compound	symmetry	case	theory	remark	result	lab value
Co3 Ir1 P4 Ti4	P-43m, #215	-	DFT (r2SCAN)	-	heat of formation -1.03 eV per atom	-
Bi1 Nb1 O4	I4$_1$/amd, #141	-	DFT (r2SCAN)	-	cell volume per atom 15.7 A^3/atom	Bi1 Nb1 O4 (P-1): volume 13.55 Å³/atom (diffraction)
Rh7 W1	Fm-3m, #225	-	PBEsol+SOC	-	electronic density of states near the Fermi level (within about 0.2 eV) 0.947 states/eV per atom	-
C1 F4	Cmc2$_1$, #36	under 1 GPa pressure	HSE06+BSE	-	exciton binding energy (lowest direct state) 3.501 eV; spectral position of the lowest-energy bright exciton 9.475 eV; n(589 nm) with excitonic effects 1.362	-
Ba1 Br6 La1 Na1	P3, #143	-	DFT (PBEsol)	doubtful	hole conductivity effective mass (directional harmonic mean) 0.817 m0	-
Ba1 Pd1 Sr3	I4mm, #107	-	OFR2	-	electronic density of states near the Fermi level (within about 0.2 eV) 0.705 states/eV per atom	-
O9 Pb1 Si4	C2, #5	-	DFT (PBEsol)	-	G$_{VRH}$ 72.56 GPa; modulus of elasticity (Hill average) 186.1 GPa; Poisson's ratio ν$_H$ in the Hill approximation 0.282; longitudinal acoustic velocity (polycrystalline average) 6.956 km s⁻¹; transverse elastic wave velocity in the polycrystal 3.833 km s⁻¹	-
Ba2 Fe3 Ga1 O8	P3, #143	-	revTPSS	not the ground state; doubtful: the run may have ended in a false, metastable or unconverged electronic or spin state	net spin moment 0.79 μB per atom	-
Au5 P2 Y2	P4/mmm, #123	-	hybrid DFT (HSE06)	-	cell volume per atom 19.2 A^3/atom	-
Fe3 Ge1 Mg2	R-3m, #166	-	MS0	doubtful: it includes the strain energy of another functional's geometry	heat of formation -0.13 eV per atom	-
Co3 Fe8 Mn1 Ni4	P4mm, #99	-	hybrid DFT (HSE06)	-	net spin moment 2.20 μB per atom	-
Sr2CuF6	Cmce	-1% uniaxial strain along [100]	hybrid DFT (HSE06)	-	net spin moment 0.11 μB per atom	-
Ru	Fm-3m, #225	-	AM05	-	electronic density of states near the Fermi level (within about 0.2 eV) 1.025 states/eV per atom; average Fermi velocity 7.026 10⁵ m/s; G$_{VRH}$ 212.8 GPa; modulus of elasticity (Hill average) 530.1 GPa; elastic modulus C$_{11}$ 532.7 GPa; elastic modulus C$_{12}$ 254.8 GPa	Ru (P63/mmc): shear modulus 172 GPa, Young's modulus 414 GPa (static)
Pb7SiC4	P3m1	-	DFT (r2SCAN)	-	electronic density of states near the Fermi level (within about 0.4 eV) 0.291 states/eV per atom	-
Ba1 Li1 Si1	P6$_3$/mmc, #194	-	DFT (LDA)	doubtful: it includes the strain energy of another functional's geometry	heat of formation -0.19 eV per atom	-
Cu5 Ir1 Ni1	Cm, #8	-	DFT (r2SCAN)	-	electronic density of states near the Fermi level (within about 0.2 eV) 0.564 states/eV per atom	-
Ca2PbBiO6	R3	-	MS2	-	electronic density of states near the Fermi level (within about 0.2 eV) 0.179 states/eV per atom	-
Br6 Cs1 Mo1	R-3m, #166	-	hybrid DFT (HSE06)	-	calculated bandgap energy 1.26 eV	-
Pb5 S3 Se2 Sn1 Te1	Cm, #8	-	DFT (PBEsol)	doubtful: the gap is so narrow that the bands may be crossed or inverted	calculated minimum vertical band gap 0.119 eV	-
Nb2 V9	C2/m, #12	-	DFT (r2SCAN)	-	cell volume per atom 14.2 A^3/atom	-
As1 B2 Sb1	R3m, #160	-	DFT (PBEsol)	-	elastic modulus C$_{13}$ 39.45 GPa; elastic modulus C$_{33}$ 288.0 GPa; elastic modulus C$_{44}$ 91.77 GPa; Poisson's ratio ν$_H$ in the Hill approximation 0.169; empirically estimated Vickers hardness 15.27 GPa; longitudinal acoustic velocity (polycrystalline average) 6.628 km s⁻¹	-
Fe1 Hf1 Pt1 Si2	I-4m2, #119	-	PET-OMat-S (machine-learned potential)	-	lowest q = 0 optical phonon frequency ν$_{opt}$ (minus sign if imaginary) 85.70 cm⁻¹	-
Co1 Si1 Ti1	P-62m, #189	-3% isotropic strain within the (10-10) plane	MACE-MPA-0 (machine-learned potential)	-	strain-induced change in total energy 23.00 meV per atom; average in-plane normal stress (+ tensile, − compressive) -10.02 GPa	-
CH3Cl3Sn	Pnma	at 6 GPa	HSE06+D3(BJ)	-	calculated bandgap energy 4.88 eV	-
O1 Rb2 Sb2 Se3	P1, #1	-	MACE-MPA-0 (machine-learned potential)	-	cell volume per atom 36.1 A^3/atom	-
Co3 Ni1 Si4 Zr2	C222, #21	-	DFT (r2SCAN)	-	cell volume per atom 13.4 A^3/atom	-
Ni9ZnBi2	P4/mmm	-	DFT (LDA)	-	heat of formation 0.02 eV per atom	-
Au1 C2 Pd5	C2, #5	-	r2SCAN+rVV10	-	heat of formation 0.25 eV per atom	-
Ge1 Li8 O8 Sn1	Amm2, #38	-	hybrid DFT (HSE06)	-	calculated minimum vertical band gap 5.118 eV; hole conductivity effective mass (directional harmonic mean) 1.454 m0	-
Co2 Mn1 Ni9	P4/mmm, #123	-	DFT (PBEsol)	-	lowest q = 0 optical phonon frequency ν$_{opt}$ (minus sign if imaginary) 115.4 cm⁻¹	-
C$_{22}$H$_{17}$N	C2, #5	under 2 GPa pressure	TPSSh	-	calculated bandgap energy 3.45 eV	-
Hf3Zr3PtCu	R3	-	DFT (r2SCAN)	-	cell volume per atom 19.8 A^3/atom	-